Computed values

iron (Fm$\bar{3}$m, #225), (001) slab, 5.1 Å thick | GGA-PBE (remark: doubtful) | calculated band-gap energy 0.00 eV; vs experimental value: bulk Fe (Im-3m): band gap 0 eV (a metal, no gap)
TlAuP2 (R3m), (11-20) surface, 8.1 Å film | GGA-PBEsol | calculated band-gap energy 0.00 eV
GeBiSbTe4 (R3m) | optB86b-vdW | calculated band-gap energy 0.48 eV; vs experimental value: GeBiSbTe4 (trigonal, R-3m): band gap 0.2 eV
trigonal tellurium (P3$_1$21, #152), (0001) slab, 6.0 Å thick | HSE06@PBE | calculated band-gap energy 0.67 eV; vs experimental value: bulk Te (P3221): band gap 0.33 eV